compound; symmetry; theory; remark; result; expt.
O8Si3Sn; #5; DFT (PBEsol); doubtful: two programs disagree under PBEsol; "VRH Poisson's ratio -0.105; longitudinal sound velocity vl (polycrystalline) 3.788 km s⁻¹"; -
Fe; #225; DFT (PBEsol); doubtful; "VRH Poisson's ratio 0.259; longitudinal sound velocity vl (polycrystalline) 7.748 km s⁻¹; S-wave velocity of the polycrystalline material 4.416 km s⁻¹; θD from the mean sound velocity 681.8 K"; "Fe (Im-3m): Poisson's ratio 0.29 (polycrystal, 295 K), longitudinal speed of sound 5.95 km/s (polycrystal, 295 K); Fe (bcc, Im-3m): transverse speed of sound 3226 m/s (polycrystal); Fe (phase not stated): Debye temperature 477 K (from elastic constants, 0 K limit)"
CdCl4Li2; #227; SevenNet-l3i5 (machine-learned potential); -; "VRH Poisson's ratio 0.337; longitudinal sound velocity vl (polycrystalline) 3.942 km s⁻¹; S-wave velocity of the polycrystalline material 1.954 km s⁻¹; θD from the mean sound velocity 231.1 K"; -
Sc; Fm-3m; DFT (PBE); -; "VRH Poisson's ratio 0.319; longitudinal sound velocity vl (polycrystalline) 5.186 km s⁻¹; S-wave velocity of the polycrystalline material 2.676 km s⁻¹; θD from the mean sound velocity 306.2 K"; Sc (P63/mmc): Poisson's ratio 0.279 (polycrystal, 295 K), longitudinal speed of sound 5.57 km/s (polycrystal, transducer transit time), transverse speed of sound 3.07 km/s (polycrystal, transducer transit time), Debye temperature 345.3 K
CuFe3; #221; DFT (PBEsol); -; "VRH Poisson's ratio 0.291; longitudinal sound velocity vl (polycrystalline) 5.680 km s⁻¹; S-wave velocity of the polycrystalline material 3.085 km s⁻¹; θD from the mean sound velocity 462.6 K"; -
Cu; #225; DFT (PBEsol); -; "VRH Poisson's ratio 0.340; longitudinal sound velocity vl (polycrystalline) 5.163 km s⁻¹; S-wave velocity of the polycrystalline material 2.543 km s⁻¹; θD from the mean sound velocity 378.6 K"; Poisson's ratio 0.343 (A1 (fcc)), longitudinal speed of sound 4660 m/s (sheet, grade M-1, acoustic wave velocities), transverse speed of sound 2325 m/s (298 K, annealed), Debye temperature 343 K (compiled low-temperature limit)
fcc Ir; Fm-3m; DFT (PBE); -; "VRH Poisson's ratio 0.239; longitudinal sound velocity vl (polycrystalline) 5.420 km s⁻¹; S-wave velocity of the polycrystalline material 3.172 km s⁻¹; θD from the mean sound velocity 429.3 K"; Poisson's ratio 0.26 (fcc, 293 K), longitudinal speed of sound 5.38 km/s (298 K), transverse speed of sound 3.145 km/s (298 K, quasi-isotropic), Debye temperature 420 K (calorimetric, limit T to 0 K)
AlGaSb2; #115; DFT (PBEsol); doubtful; "VRH Poisson's ratio 0.262; S-wave velocity of the polycrystalline material 2.476 km s⁻¹; θD from the mean sound velocity 266.9 K"; -
La4Sn3; #220; MACE-MPA-0 (machine-learned potential); -; "VRH Poisson's ratio 0.240; longitudinal sound velocity vl (polycrystalline) 3.268 km s⁻¹; S-wave velocity of the polycrystalline material 1.912 km s⁻¹; θD from the mean sound velocity 195.7 K"; -
C8Si7Sn; #216; GFN1-xTB (tight binding); -; "VRH Poisson's ratio 0.236; Vickers hardness (empirical model) 19.13 GPa; longitudinal sound velocity vl (polycrystalline) 9.923 km s⁻¹; S-wave velocity of the polycrystalline material 5.835 km s⁻¹; θD from the mean sound velocity 853.7 K"; -
Cd; Fm-3m; DFT (PBE); -; "VRH Poisson's ratio 0.441; longitudinal sound velocity vl (polycrystalline) 2.612 km s⁻¹; S-wave velocity of the polycrystalline material 0.851 km s⁻¹; θD from the mean sound velocity 102.1 K"; "Cd (P63/mmc): Poisson's ratio 0.3 (polycrystal, 295 K), longitudinal speed of sound 2800 m/s (typical value), transverse speed of sound 1.5 km/s (polycrystal, 293 K); Cd (phase not stated): Debye temperature 168 K (50 to 380 K, calorimetric, Debye fit to specific heat over the temperature range)"
Na2TaNbO6; Fm-3m; DFT (PBEsol); -; "VRH Poisson's ratio 0.265; longitudinal sound velocity vl (polycrystalline) 7.890 km s⁻¹; S-wave velocity of the polycrystalline material 4.463 km s⁻¹; θD from the mean sound velocity 640.4 K"; -
Sr; Im-3m; DFT (PBEsol); -; VRH Poisson's ratio 0.271; Sr (α (A1), Fm-3m): Poisson's ratio 0.28 (298 K)
AsBr3Sr3; #221; DFT-LDA; -; "VRH Poisson's ratio 0.253; longitudinal sound velocity vl (polycrystalline) 3.953 km s⁻¹; S-wave velocity of the polycrystalline material 2.272 km s⁻¹; θD from the mean sound velocity 235.7 K"; -
C3Ge5; #215; DFT (PBE); -; "VRH Poisson's ratio 0.200; Vickers hardness (empirical model) 14.06 GPa; longitudinal sound velocity vl (polycrystalline) 6.676 km s⁻¹; S-wave velocity of the polycrystalline material 4.087 km s⁻¹; θD from the mean sound velocity 546.4 K"; -
rock-salt CdO; -; DFT-LDA; -; "VRH Poisson's ratio 0.340; longitudinal sound velocity vl (polycrystalline) 5.366 km s⁻¹; S-wave velocity of the polycrystalline material 2.642 km s⁻¹; θD from the mean sound velocity 379.9 K"; Debye temperature 450 K
cubic CTi; -; r2SCAN meta-GGA; -; "VRH Poisson's ratio 0.205; longitudinal sound velocity vl (polycrystalline) 10.31 km s⁻¹; S-wave velocity of the polycrystalline material 6.279 km s⁻¹; θD from the mean sound velocity 954.3 K"; Poisson's ratio 0.188 (NaCl type, ceramic, 296 K, hot pressed, porosity below 2%), longitudinal speed of sound 10.09 km/s (ceramic, 96% dense, pulse-echo ultrasonic), transverse speed of sound 6.1 km/s (ceramic, 96% dense, pulse-echo ultrasonic), Debye temperature 935 K (single crystal, 295 K, from elastic constants, ultrasonic coherent pulse/cw velocities along [110])